Computed values

revPBE+D3(BJ) run on hexagonal cadmium(II) telluride finished: theoretical Eg (direct) = 0.991 eV [experimental value: CdTe (P63mc): band gap = 1.47 eV (film, UV-Vis absorption)]
HSE06@PBE run on ZrSiC2 (space group P3m1), +1.6% equibiaxial strain in (0001) finished: theoretical Eg (direct) = 1.747 eV
WC run on Ag2PbO2 (space group C2/c), -1% uniaxial strain along [100] finished: theoretical Eg (direct) = 1.285 eV
BLYP run on SnSi3 (space group R-3m), on the lattice of GeSi3 finished: theoretical Eg (direct) = 0.409 eV
GW (G₀W₀@PBE) run on ice VIII (dihydrogen monoxide), ε_biax = +1% in the (001) plane, all other strains zero finished: theoretical Eg (direct) = 8.838 eV [experimental value: unstrained H2O (ice, P63/mmc): optical gap = 7.4 eV (ultraviolet absorption edge)]
HSE06@PBE run on calcite-type zinc(II) carbonate finished: theoretical Eg (direct) = 6.856 eV
DFT (PBE) run on calcium wolframate (space group I41/a), -2% equibiaxial strain in (001) finished: theoretical Eg (direct) = 4.023 eV
DFT (PBE) run on Ti2GeO6 (space group C2) finished: theoretical Eg (direct) = 3.736 eV
PBE+D3(BJ) run on BaSnF4 (space group P4/nmm), +1% uniaxial strain along [110] finished: theoretical Eg (direct) = 3.525 eV
PW91 run on ordered Mg0.75Zn0.25S0.75Se0.25 (space group Pmm2) finished: theoretical Eg (direct) = 2.647 eV
DFT (PBEsol) run on BaPbZrSnO6 (space group F-43m) finished: theoretical Eg (direct) = 3.131 eV
HSE06@PBE run on tin(IV) oxide (space group P3121) finished: theoretical Eg (direct) = 3.288 eV [experimental value: SnO2 (rutile, P42/mnm): band gap = 3.8 eV (powder, UV-vis-NIR diffuse reflectance)]
GW (G₀W₀@PBE) run on titanium(IV) oxide-II (space group Pbcn) finished: theoretical Eg (direct) = 4.078 eV [experimental value: TiO2 (anatase, I41/amd): smallest direct gap = 3.5 eV]
GLLB-SC run on Li16Nb2N8O (space group R-3), +1.6% equibiaxial strain in (0001) finished: theoretical Eg (direct) = 6.049 eV
HSE06@PBE run on high quartz (silicon(IV) oxide), +1.2% equibiaxial strain in (10-10) finished: theoretical Eg (direct) = 7.447 eV [experimental value: unstrained SiO2 (P42/mnm): optical gap = 8.75 eV (single crystal, 290 K, optical absorption threshold)]
HSE06+D3(BJ) run on GeSi2N4 (space group Pm), +2% uniaxial strain along [010] finished: theoretical Eg (direct) = 5.411 eV